Simulation summary

According to GGA-PBE, Na7Bi3 (I4/m) has a net magnetic moment μ of 0.00 μ_B/atom.
At the r²SCAN level, BaTiFeH6 (P-6m2) shows a crystal density of 3.97 g/cc, an energy above the convex hull of competing phases of 96 meV atom⁻¹, an atomisation energy per atom of 3.18 eV per atom and a DOS at the Fermi level of 0.11 per eV per atom.
According to r²SCAN, TaFeP (Pnma) has a K0 of 285 GPa.
At the optB86b-vdW level, α-SnS (Pnma) shows a cell volume per atom of 24.4 Å^3/atom. As measured, it has a volume of 24.19 Å³/atom (diffraction).
At the r2SCAN+U level, TlVCl3 (P63/mmc) shows a crystal density of 4.74 g/cc.
According to r2SCAN+U, Na2FeO3 (Cc) has a ΔHf of -1.63 eV per atom.
At the GGA-PBE level, LaGeO2N (P212121) shows a cell volume per atom of 15.2 Å^3/atom.
At the r2SCAN+U level, CoFeReO6 (P42nm) shows a current spin polarization along the optimal direction of 0.0 %, a largest altermagnetic band splitting of 0.00 eV, an average altermagnetic spin splitting of 0.000 eV and an energy gain of the most stable altermagnetic configuration over the lowest non-altermagnetic one of -5.3 meV per magnetic atom.
According to GGA-PBE, GaVO4 (P-421m) (no spin) has a theoretical band-gap energy of 0.59 eV.
At the r2SCAN+rVV10 level, HfCl2 (Pnma) shows a ΔHf of -1.82 eV per atom.
At the r²SCAN level, alpha-KAlH4 shows a net magnetic moment μ of 0.00 μ_B/atom.
According to r²SCAN, Ni2CuAl (Fm-3m) has a net magnetic moment μ of 0.08 μ_B/atom.
At the HSE06 level, FePdOCl3 (P21/m) shows a ΔHf of -1.08 eV per atom.
According to r2SCAN+rVV10, La2TaReN6 (R3) has a ΔHf of -1.28 eV per atom.
At the r²SCAN level, Sr2CuSbO6 (P-1) shows a maximum local magnetic moment of 0.99 μB, a magnetization of 0.00 T and an energetic preference for ferromagnetism over the lowest-lying alternative ordering of -54 meV per magnetic atom.
At the r2SCAN+rVV10 level, MnSe (P63mc) shows a cell volume per atom of 24.6 Å^3/atom. Experimentally, MnSe (P63mc) has a volume of 24.70 Å³/atom (diffraction).